Simulation summary

At the GGA-PBEsol level, zinc-blende CuCl (F-43m) (-2% uniaxial strain along [001]) (remark: without LO-TO splitting) shows an ω_max(Γ) of 172 cm-1. In experiments on unstrained CuCl (F-43m), the highest zone-centre phonon is 173 cm⁻¹ (single crystal, 80 K, Raman).
At the PET-MAD-S 1.6 (machine-learned potential) level, TaZr3Si2Ge2 (Pm, #6) (remark: without LO-TO splitting) shows an ω_max(Γ) of 351 cm-1.
According to SevenNet-l3i5 (machine-learned potential), GdRuNiSi2 (I-4m2, #119) (remark: without LO-TO splitting) has an ω_max(Γ) of 370 cm-1.
At the EAM (force field) level, Mo2PtAg (Pmm2, #25) (remark: without LO-TO splitting) shows an ω_max(Γ) of 198 cm-1.
According to PET-OMat-S (machine-learned potential), ScInN2 (R-3m, #166) (remark: without LO-TO splitting) has an ω_max(Γ) of 545 cm-1.
At the GGA-PBEsol level, PbCdSe2 (P3m1) (remark: without LO-TO splitting) shows an ω_max(Γ) of 180 cm-1.
At the GGA-PBEsol level, TiZrO4 (P-4m2, #115) (remark: without LO-TO splitting) shows an ω_max(Γ) of 675 cm-1. As measured, TiZrO4 (zirconium titanate, Zr/Ti disordered, Pbcn) has a highest zone-centre phonon of 790 cm⁻¹ (powder, Raman spectroscopy).
According to rev-vdW-DF2, a 2D sheet of WSeTe (in-plane εxx = εyy = +2%) (remark: without LO-TO splitting) has an ω_max(Γ) of 267 cm-1.
According to GGA-PBEsol, InLiZnS2 (I-4m2) (remark: without LO-TO splitting) has an ω_max(Γ) of 436 cm-1.
At the SevenNet-l3i5 (machine-learned potential) level, EuSiSb2 (P3m1, #156) (remark: doubtful: it relaxed to a cell whose proportions differ from the given one's by over 8%; without LO-TO splitting) shows an ω_max(Γ) of 355 cm-1.
According to PET-OMAD-S+D3(BJ) (machine-learned potential), HgZnSeTe (R3m) (+2% uniaxial strain along [11-20]) (remark: without LO-TO splitting) has an ω_max(Γ) of 217 cm-1.
According to LDA, CaGa2P2 (P63/mmc, #194) (2 GPa) (remark: without LO-TO splitting) has an ω_max(Γ) of 338 cm-1.